cubic indium arsenide (space group F-43m, #216) | revPBE (remark: without LO-TO splitting) | top zone-centre optical mode: 194 cm-1; vs measured: highest zone-centre phonon = 218.7 cm⁻¹ (zinc blende, 300 K, micro-Raman backscattering)
YMg3 (space group Fm-3m), at 3 GPa | DFT (r2SCAN) | DOS within ~0.2 eV of E_F: 0.399 states/eV per atom | Fermi-surface average of v_F: 7.072 10⁵ m/s
trigonal TaMoS2Se2 (space group P3m1, #156), under biaxial strain of +3% in the (0001) plane | rev-vdW-DF2 | ΔE vs. the undeformed cell: 25.31 meV per atom | average of the two in-plane principal stresses (tension taken as positive): 6.399 GPa
orthorhombic GeSc2SeTe3 (space group Imm2, #44), under biaxial strain of +4.5% in the (100) plane | DFT (PBE) | effective mass of electrons: 0.51 m_e
HgCo5F12 (space group Cmmm) | PBE+U | magnetization M: 0.83 μB/atom
anatase (titanium dioxide), under biaxial strain of +1.5% in the (001) plane | GW (G0W0 from PBEsol) | calculated energy band gap: 3.51 eV; vs measured: unstrained TiO2 (anatase, I41/amd): band gap = 3.2 eV (bulk)
rhombohedral PbSiGe2 (space group R3m, #160) | PET-OMat-S (machine-learned potential) | K_0: 46 GPa
PbC (space group R-3m) | DFT (LDA) | atomic volume: 20.1 A^3/atom
trigonal ScYN2 (space group P3m1, #156), at 3 GPa | HSE03 | calculated minimum direct band gap: 2.793 eV
Sr5Hg4Al (space group P4/mmm) | DFT (PBEsol) | ΔH_f: -0.48 eV per atom
monoclinic PbPdCo2O4 (space group P2/m, #10), -1.5% strain applied along the [010] axis | DFT (PBEsol) | longest O–neighbour distance in the first coordination sphere: 2.180 Å | mean lateral strain ε_lat: 0.390 %
rhombohedral SnSi7C8 (space group R3m, #160) | PET-OMAD-S+D3(BJ) (machine-learned potential) | shear modulus (VRH average): 151.8 GPa | modulus of elasticity (Hill average): 365.4 GPa | elastic stiffness coefficient c11: 438.5 GPa | elastic stiffness coefficient c12: 105.1 GPa | elastic stiffness coefficient c13: 65.00 GPa | elastic stiffness coefficient c33: 502.0 GPa
rhombohedral Ga5AlN3Sb3 (space group R3, #146) | DFT (PBE) | ΔH_f: 0.09 eV per atom
monoclinic PbSi3Ge4 (space group Pm, #6) | DFT (PBE) | mean distance between the lead site and the 4 closest atoms: 2.638 Å
rhombohedral ZrGe2N4 (space group R3m, #160) | HSE06@PBE | calculated minimum direct band gap: 1.970 eV
Ga5AlAs6 (space group C222) | HSE06@PBE | calculated energy band gap: 1.03 eV